Calculated properties

γ-Si3N4 (Fd-3m), on the r2SCAN structure | r2SCAN with spin-orbit coupling | computed band gap 4.02 eV [observed: band gap 4.8 eV (cubic spinel, powder, soft X-ray absorption and emission spectroscopy)]
CsLaP4O12 (P2_1, #4), with r2SCAN cell and atomic positions | PBE0 | computed band gap 7.94 eV
ZrSeS (P3m1, #156), at the r2SCAN+rVV10 geometry | G0W0@r2SCAN | computed band gap 1.57 eV [observed: ZrSeS (alloy, P-3m1): band gap 1.32 eV (optical absorption)]
Tl6SeI4 (P4/mnc, #128), at the r2SCAN+rVV10 geometry | HSE06 | computed band gap 1.94 eV [observed: band gap 1.86 eV (single crystal, indirect)]
defect chalcopyrite ZnGa2Se4 | SCAN | computed band gap 1.92 eV [observed: band gap 2.2 eV (defect chalcopyrite, 298 K, approximate)]
KB3O5 (P2_1/c, #14) | r2SCANh | computed band gap 6.76 eV
K2Mn(SO4)2·2H2O (P-1), on the r2SCAN+U structure | mTASK | computed band gap 6.67 eV
Bi7O5F11 (C2, #5) | PBE | computed band gap 3.94 eV [observed: band gap 4.05 eV (UV-vis diffuse reflectance)]
chalcopyrite CuGaS2 | B3LYP | computed band gap 2.18 eV [observed: band gap 2.33 eV]
tetragonal perovskite BaTiO3 | HSE06+D3 | computed band gap 3.39 eV [observed: band gap 3.3 eV (n-type)]
1T-ZrSe2 (P-3m1, #164) | r2SCAN+D4 | computed band gap 0.70 eV [observed: band gap 1.1 eV (1T)]
monoclinic Li2CO3 | PBE0 | computed band gap 8.06 eV [observed: optical gap 7.5 eV (roughly, between 7.1 and 7.6 eV by the onset's assumed shape, at 295 K, by reflection electron energy loss spectroscopy)]
alpha-LiBO2 | r2SCANh | computed band gap 7.18 eV [observed: optical gap 7.56 eV (vacuum-UV transmission cutoff)]
Na2CdSnS4 (C2, #5), at the r2SCAN+rVV10 geometry | DD-RSH-CAM with spin-orbit coupling | computed band gap 3.92 eV
Tl4CdI6 (P4/mnc, #128), at the r2SCAN+rVV10 geometry | G0W0@HSE06 | computed band gap 3.36 eV [observed: band gap 2.8 eV]
K2CuNbS4 (Fddd) | vdW-DF3-opt2 | computed band gap 1.96 eV
KAsSe2 (Cc, #9), at the r2SCAN+rVV10 geometry | r2SCANh | computed band gap 2.32 eV
Ba3NiTa2O9 (P-3m1) | B3LYP | computed band gap 5.27 eV
Ca(OH)2 (P-3m1, #164) | HSE06 | computed band gap 5.89 eV
spodumene (LiAlSi2O6) | r2SCAN0 | computed band gap 8.96 eV
claudetite (As2O3) (P2_1/c, #14), at the r2SCAN+rVV10 geometry | G0W0@PBE | computed band gap 5.72 eV [observed: band gap 4.0 eV (monoclinic)]
inverse spinel MgIn2S4 (Imma, #74) | HSE06+D3 | computed band gap 2.22 eV
InBr3 (C2/m) | r2SCANh | computed band gap 3.86 eV
CuCd(SeO3)2 (P2_1/c, #14) | vdW-DF3-opt2 | computed band gap 0.85 eV